Simulation summary

When fcc Co is calculated with EAM (force field), the volume is 11.2 Å³ per atom. Experimentally, it has a volume of 11.13 Å³/atom (diffraction).